Calculated properties

At the HSE06 hybrid DFT level, Nb3V3S8 [Pmm2] shows a computed least direct gap of 1.01 eV. At the HSE06 hybrid DFT level, ordered Hg0.2Cd0.8Te [R3m] shows a computed least direct gap of 1.03 eV and a computed band gap with spin-orbit coupling of 0.73 eV. Measurements on Hg0.2Cd0.8Te (alloy, F-43m) find a band gap of 1.05 eV (300 K, optical transmission). According to r²SCAN+rVV10, LaYSiS5 [C2/c] has a computed least direct gap of 2.75 eV. According to r²SCAN+rVV10, GeSe3 [P21/c] has a computed least direct gap of 1.43 eV.